Computed values

| Compound | Symmetry | Case | Theory | Remark | Result | lab value |
|---|---|---|---|---|---|---|
| calcite-type ScBO3 | - | - | MACE-MPA-0 (machine-learned potential) | - | E_f -3.18 eV per atom | - |
| AlH3 | Pnnm | (001) surface, 8.6 Å film | DFT-PBEsol | - | surface formation energy 0.91 J/m² | - |
| monoclinic Pt-Pd-Mg compound PtPdMg2(010) surface | No. 12 | 9.0 Å slab | DFT-r2SCAN | doubtful: it includes the strain energy of another functional's geometry | surface formation energy 1.14 J/m² | - |
| InS | - | sheet | DFT-PBEsol | - | length of lattice vector a 3.844 Å; thickness excluding van der Waals radii 5.153 Å | - |
| monoclinic HfTiNbVO8 | No. 6 | - | PET-OMat-S (machine-learned potential) | - | volume per atom 11.7 Å³/atom | - |
| L12 PtNi3 | No. 221 | - | PET-OMat-S (machine-learned potential) | - | bulk modulus K 207 GPa | - |
| tetragonal Na2Mn2AsSb | No. 99 | - | AM05 | - | max. atomic spin moment ms 3.435 μ_B | - |
| rhombohedral CdZnSeTe(11-20) surface | No. 160 | 6.4 Å slab | WC | - | computed energy band gap 1.51 eV | - |
| monoclinic HfZr2Se6 (hafnium zirconium selenide) | No. 12 | sheet, 1 ML | PBE+D3(BJ) | - | VBM depth below vacuum 5.50 eV | - |
| monoclinic NbWS2Te2 | No. 8 | - | rev-vdW-DF2 | - | density of states within about 0.2 eV of the Fermi energy 0.730 states/eV per atom | - |
| Ge3Si3N8 | R3 | neutral N vacancy (next to 2 Ge and 1 Si), 28-atom cell | PBE+D3 | - | total spin magnetic moment of the cell 0.999 μ_B; max. atomic spin moment ms 0.243 μ_B | - |
| 2H-AlP | - | Mg_Al, 1/18 substitution | DFT-PBEsol | - | substitution energy E_sub 1.22 eV | - |
| trigonal Cd2Hg2SeTe3 | No. 156 | As_Se, 1/4 substitution | DFT-PBE | doubtful: it includes the strain energy of another functional's geometry | substitution energy E_sub 1.12 eV | - |
| tetragonal Cs2PbGeI4Br2 | No. 139 | - | DFT-PBE | - | computed energy band gap 0.54 eV | - |
| cubic HfSiO4(110) surface | No. 216 | 11.7 Å slab | DFT-PBE | - | computed lowest direct bandgap 0.853 eV | - |
| orthorhombic LaFe2AsN(100) surface | No. 63 | 7.7 Å slab | DFT-PBEsol | doubtful | surface formation energy 1.84 J/m² | - |
| cubic Au-Bi compound AuBi2(111) surface | No. 225 | 12.3 Å slab | DFT-PBE | - | average nearest-neighbor distance 3.052 Å; separation of the film's two opposite outermost atomic planes 10.18 Å; closest atom–atom distance 3.036 Å | - |
| fluorite-type Al2Cu(110) surface | - | 10.1 Å slab | rSCAN | - | density of states within about 0.2 eV of the Fermi energy 0.320 states/eV per atom | - |
| tetragonal WSi2 | No. 139 | O_i×, (001) biaxial strain ε = +1%, 27-atom cell, W-rich limit | DFT-PBE | - | formation energy E_f 1.63 eV | - |
| rock-salt CaTe(110) surface | No. 225 | 8.9 Å slab | DFT (LDA) | - | CBM depth below vacuum 3.16 eV | CaTe (Fm-3m): electron affinity = 3.53 eV (temperature dependence of conductivity and thermionic emission) |
| hexagonal BAs | No. 194 | sheet, number of layers: 5 | DFT (LDA) | doubtful: differences from other cells or methods may come from unequal k-meshes, smearings or other settings | cleavage energy Ecl 0.11 J/m² | - |
| monoclinic Ag-Cu-Al compound AgCu2Al3 | No. 10 | V_Ag×, pure-element reservoirs, 36-atom supercell | DFT-r2SCAN | doubtful: it includes the strain energy of another functional's geometry | formation energy E_f 0.49 eV | - |
| Fe-Co-Ni compound FeCoNi | - | (100) film, ~12 Å thick ({0001} of the parent hexagonal lattice), outermost Co replaced by Pt | DFT (LDA) | - | magnetization M 1.08 Bohr magnetons per atom | - |
| Nb3Cd | Pm-3n | - | MACE-MPA-0 (machine-learned potential) | - | G_Hill 50.90 GPa; Hill Young's modulus EH 133.7 GPa; C11 201.4 GPa; C12 78.52 GPa; C44 44.87 GPa; Hill-averaged Poisson ratio 0.314 | - |
| orthorhombic TiPtSi (titanium platinum silicide) | No. 62 | - | PET-OMat-S (machine-learned potential) | - | volume per atom 15.0 Å³/atom | - |
| NaBeAs | P63/mmc | (11-20) surface, 5.7 Å film | HSEsol | - | computed lowest direct bandgap 1.959 eV | - |
| orthorhombic Hf2TiCN2 | No. 44 | - | WC | - | computed energy band gap 0.00 eV | - |
| trigonal HfPtSe4 (hafnium platinum selenide) | No. 164 | V_Hf×, 24-atom host supercell | rev-vdW-DF2 | - | average outward movement of the atoms coordinating the defect site -0.013 Å; maximum change in position of a host atom 0.049 Å | - |
| rhombohedral Ca3AsPO8 | No. 160 | - | DFT-PBEsol | - | Γ-point frequency of the computational cell's topmost phonon branch 1034 cm-1 | - |
| monoclinic Hf2ZrSTe3Se2 | No. 8 | - | optB88-vdW | doubtful: it includes the strain energy of another functional's geometry | Hf2ZrSSe5–Hf2ZrSTe5 mixing energy (Cm endmembers as reference) 4.692 meV/atom | - |
| rhombohedral ordered Ge0.25Si0.75(11-20) surface | No. 160 | H-terminated 3.9 Å slab | DFT-PBEsol | - | CBM depth below vacuum 2.97 eV | - |
| tetragonal PbTiO3 | No. 99 | - | DFT-PBEsol | doubtful | unit-cell parameter c 4.236 Å | a = 3.9, c = 4.14 Å (tetragonal perovskite (E2_1)) |